Computed values

1. CaTiPt6 (P4/mmm): GGA-PBEsol formation enthalpy -0.76 eV atom⁻¹
2. Al4Cu2MoNb (C222): DFT-LDA (remark: doubtful: it includes the strain energy of another functional's geometry) formation enthalpy -0.17 eV atom⁻¹
3. GaPdCa (P21/c), biaxial ε∥ = +2%, (100) plane: GGA-PBEsol DOS within ~0.4 eV of EF 0.419 states/eV per atom, strain energy 3.987 meV per atom, average in-plane stress (σxx + σyy)/2 (tensile > 0) 1.521 GPa
4. C3H6WN2O6 (P21/m): r2SCAN+rVV10 formation enthalpy -0.61 eV atom⁻¹
5. Al2GaB2P5 (R3m), constrained to the GaAl2B2As5 lattice: HSE calculated lowest direct band-gap energy E_dir 1.568 eV, median of the optical transition energies 5.483 eV
6. AlGa3BSb5 (R3m): GGA-PBEsol DOS within ~0.2 eV of EF 0.035 states/eV per atom
7. MnBGe (P21/m): HSE formation enthalpy 0.49 eV atom⁻¹
8. NbMoS4 (Pmmn): HISS calculated bandgap energy 0.00 eV
9. Ti6RhPd (Pm-3), on the lattice of V6RhPd: rev-vdW-DF2 (remark: doubtful: the average over energy may be far from the value at the Fermi level itself, and can even change the other way) DOS within ~0.2 eV of EF 1.216 states/eV per atom
10. CuCN2 (P63/mmc): HSE formation enthalpy 0.53 eV atom⁻¹
11. Heusler InAg2Ce: GGA-PBEsol a 6.994 Å, calculated density 9.137 g cm⁻³, ⟨dNN⟩ 3.029 Å [expt.: a = 7.108 Å (diffraction)]
12. open-framework Si (Si24) (Cmcm), strained +1.12% in shear between [010] and [100]: SCC-DFTB (tight binding) calculated bandgap energy 1.54 eV [expt.: unstrained Si (orthorhombic o-Si24 (CAS zeolite type), Cmcm): band gap 1.3 eV (quasidirect, approximate)]